Calculated properties

| compound | space group | case | experimental value | functional | remark | result |
|---|---|---|---|---|---|---|
| Ge₂SnN₄ | R3m | - | - | r2SCAN | doubtful: it includes the strain energy of another functional's geometry | E_f 0.1 eV/atom |
| WTaS₄ | Pmma | - | - | PBE+D3(BJ) | - | length of lattice vector a 11.99 Å; lattice constant b 3.233 Å; lattice parameter c 5.609 Å; mass per unit volume 7.529 g cm⁻³; average nearest-neighbour interatomic distance 2.423 Å; average spacing between neighboring layers 5.997 Å |
| hexagonal zinc telluride | P6₃mc | - | ZnTe (F-43m): formation enthalpy = -119.2 kJ/mol (experimental value from handbooks) | PBEsol | - | E_f -0.4 eV/atom |
| AlTi₃N₄ | P3m1 | neutral lithium interstitial defect, supercell size: 32 atoms | - | PBEsol | - | max. displacement of host atoms 0.177 Å |
| indium metal (In) | - | (110) film, thickness ≈ 13 Å | - | LDA | - | average DOS within approximately ±0.2 eV of the Fermi level 0.575 states/eV per atom |
| Al₅As₄Sb | I-4m2 | - | - | PBEsol | - | length of lattice vector a 4.091 Å; lattice parameter c 28.82 Å |
| CdSrF₄ | P4/mmm | - | - | PBEsol | doubtful | hole effective mass mh* harmonically averaged over directions 1.935 mₑ |
| (100) LaSbTe surface | P4/nmm | 6.5 Å thick film | - | PBE | - | workfunction 4.0 eV |
| Al₂Ga₂InP₅ | Imm2 | - | - | LDA | - | lowest Γ-point phonon frequency excluding acoustic modes (imaginary reported as negative) 64.67 1/cm |
| MoWS₂Te₂ | P-6m2 | neutral tungsten-site vacancy, -1.6% biaxial epitaxial strain on (0001) (ordered-phase indexing), 24-atom simulation cell, elemental phases as reference | - | PBE | doubtful: it includes the strain energy of another functional's geometry | E_form 1.9 eV |
| Tl₂Pt₁₀AsP | Pmmm | - | - | PBEsol | - | average DOS within approximately ±0.4 eV of the Fermi level 0.251 states/eV per atom |
| 2H-NbLiS₂ | P6₃/mmc | - | - | revPBE | - | calculated VBM–CBM gap 0.7 eV |
| (110) CrTiN₂ surface | P4/mmm | 6.2 Å thick film | - | PBEsol | - | average nearest-neighbour interatomic distance 2.041 Å; distance between the top and bottom atomic planes of the slab 4.251 Å; minimum atomic pair distance r_min 1.969 Å |
| TiCsF₃ | Pm-3m | neutral titanium-site vacancy, relative to the pure elements, supercell of 40 atoms | - | PET-OMat-S (machine-learned potential) | - | E_form -2.6 eV |
| MnCu5 | P2/m | - | - | SevenNet-0 (machine-learned potential) | - | lowest Γ-point phonon frequency excluding acoustic modes (imaginary reported as negative) 84.91 1/cm |
| TaSi3C4 | P3m1 | neutral Si vacancy (site 2 of 3), 32-atom cell, from the pure elements | - | PBE | doubtful: it includes the strain energy of another functional's geometry | E_form 4.9 eV |
| WMo3O12 | Pm | - | - | HSEsol | - | calculated largest energy gap near the Fermi level 2.571 eV; calculated occupied-unoccupied gap 2.571 eV |
| (010) SnSiO₄ surface | Cmmm | 13.0 Å thick film | - | PBEsol | - | ionization energy 7.3 eV |
| HfWC | - | (11-20) film, about 8 Å thick, with Zr for the outermost Hf | - | PBEsol | - | workfunction 3.4 eV |
| Al₃Ag₂Co | P3m1 | aluminum-site germanium (site 3 of 3), 1 out of 12 | - | SCAN | - | average DOS within approximately ±0.4 eV of the Fermi level 0.391 states/eV per atom; spin polarisation near the Fermi level -21.56 %; cell spin magnetic moment 3.933 Bohr magnetons; maximum spin magnetic moment on a single atom 1.202 Bohr magnetons |
| (11-20) AlGaSb₂ surface | R3m | 6.6 Å thick film | - | r2SCAN | - | ionization energy 5.0 eV |
| GaInS₂ | P6₃mc | - | - | SevenNet-0+D3(BJ) (machine-learned potential) | - | volume 24 A^3/atom |
| cobalt monoaluminide (CoAl) | P4/mmm | neutral cobalt-site vacancy, -0.5% biaxial (001) strain, 32-atom supercell, Al-rich conditions | - | PET-OMat-S (machine-learned potential) | - | E_form 0.2 eV |
| wurtzite InP | P63mc | (11-20) surface, 8.4 Å film | InP (cubic, F-43m): electron affinity = 4.38 eV | r2SCAN | - | E_vac − E_CBM 3.8 eV |
| TiTaSi2 | Immm | (100) surface, 3.6 Å film | - | PBE | - | workfunction 3.7 eV |
| MoWSe₄ | P-3m1 | selenium-site arsenic (site 2 of 4), 4.17% As substitution | - | rev-vdW-DF2 | - | length of lattice vector a 3.307 Å; lattice parameter c 25.91 Å; average bond length at the dopant site (3 nearest neighbors) 2.545 Å; per-atom volume change ΔV/V0 -0.480 % |
| (010) VTiO₄ surface | Cmmm | 9.9 Å thick film | - | PBEsol | - | net magnetic moment μ 0.2 μB/atom |
| Ni₃Co₂ | Immm | - | - | LDA | doubtful: it includes the strain energy of another functional's geometry | E_f 0.0 eV/atom |
| MoSiC₂ | R3m | - | - | PBE | - | length of lattice vector a 3.112 Å; lattice parameter c 16.75 Å |
| In3Ga2AlN6 | Cm | - | - | BLYP | - | calculated largest energy gap near the Fermi level 0.807 eV; calculated occupied-unoccupied gap 0.807 eV |
| 1T-titanium(IV) selenide | - | sheet, 3 layers thick | - | SCAN | - | workfunction 5.5 eV |
| (0001) β-trisilicon tetranitride surface | - | 4.4 Å thick film | - | PW91 | - | ionization energy 5.9 eV |